{"compound": "Ra₂LaMoO₆", "space_group": "Fm3̄m", "system": "biaxially strained by -1.5% in the (001) plane, cell otherwise fixed", "method": "HSE06 hybrid DFT", "calculated band gap [eV]": 0.00}
{"compound": "TaZr₂S₆", "space_group": "P3̄m1", "system": "at the lattice parameters of TaZr₂Se₆", "method": "HSE06+D3(BJ)", "calculated band gap [eV]": 0.00}
{"compound": "V₄N", "space_group": "Cmmm", "method": "DFT-LDA", "calculated band gap [eV]": 0.00}
{"compound": "CuAlSnTe₄", "space_group": "I4̄", "method": "BLYP", "calculated band gap [eV]": 0.34}
{"compound": "Mo₄Rh₃Pt", "space_group": "Cmm2", "method": "HSE06 hybrid DFT", "calculated band gap [eV]": 0.00}
{"compound": "B₅N₄P", "space_group": "Imm2", "method": "HSE06 hybrid DFT", "calculated band gap [eV]": 1.23}
{"compound": "Hf3TaRh2", "space_group": "P4/mmm", "method": "rev-vdW-DF2", "calculated band gap [eV]": 0.00}
{"compound": "Zn₂Hg₄Se₅Te", "space_group": "P3m1", "method": "HISS", "calculated band gap [eV]": 0.18}
{"compound": "Rb₄SSe", "space_group": "P4/mmm", "system": "biaxial ε∥ = -1%, (001) plane", "method": "WC", "calculated band gap [eV]": 1.97}
{"compound": "Hf₂B", "space_group": "R3̄m", "method": "r2SCAN+rVV10+SOC", "calculated band gap [eV]": 0.00}
{"compound": "TiPtNi₂", "space_group": "Cmcm", "method": "HSE06 hybrid DFT", "calculated band gap [eV]": 0.00}
{"compound": "FeGeN₂", "space_group": "P6₃/mmc", "method": "HSE06 hybrid DFT", "calculated band gap [eV]": 0.00}
{"compound": "Ca₂LaNbO₆", "space_group": "R3", "system": "at 16 GPa", "method": "RS-DDH", "calculated band gap [eV]": 5.98}
{"compound": "NiCu₃", "space_group": "Pm3̄m", "system": "at the lattice parameters of NiPt₃", "experimental value": "unstrained Cu0.75Ni0.25 (alloy, Fm-3m): band gap 0 eV (metallic, no gap)", "method": "HSE12s", "calculated band gap [eV]": 0.00}
{"compound": "Li₅Cu", "space_group": "P4/mmm", "method": "HSE06 hybrid DFT", "calculated band gap [eV]": 0.00}
{"compound": "Ag₂CdSiS₄", "space_group": "Pmn2₁", "system": "biaxial ε∥ = +0.8%, (010) plane", "experimental value": "unstrained Ag2CdSiS4 (Pmn21): band gap 2.56 eV (powder, diffuse reflectance)", "method": "PBEsol+D3", "calculated band gap [eV]": 1.27}
{"compound": "ferroelectric orthorhombic hafnium(IV) oxide", "experimental value": "HfO2 (phase not stated): band gap 5.8 eV (approximate)", "method": "r2SCANh", "calculated band gap [eV]": 5.78}
{"compound": "Cs2AuCdI", "space_group": "P4/nmm", "system": "at 8 GPa", "method": "DFT (PBEsol)", "calculated band gap [eV]": 0.00}
{"compound": "Cd3BeS3Te", "space_group": "R3m", "method": "LC-ωPBE", "calculated band gap [eV]": 6.83}
{"compound": "WMoO₄", "space_group": "Cmmm", "system": "-0.75% strain applied along the [001] axis", "method": "HSE06 hybrid DFT", "calculated band gap [eV]": 0.00}
{"compound": "Mg3Hf2Ru", "space_group": "P4/mmm", "method": "HSE12+SOC", "calculated band gap [eV]": 0.00}
{"compound": "Zn₂La₂CuAgP₄", "space_group": "Cm", "method": "r2SCAN meta-GGA", "calculated band gap [eV]": 0.38}
{"compound": "MoSi₂ (moly disilicide)", "space_group": "P4/mmm", "method": "DFT (PBEsol)", "calculated band gap [eV]": 0.00}
{"compound": "IrAgCu₃", "space_group": "Cm", "system": "biaxially strained by +3.6% in the (001) plane, cell otherwise fixed", "method": "r2SCAN meta-GGA", "calculated band gap [eV]": 0.00}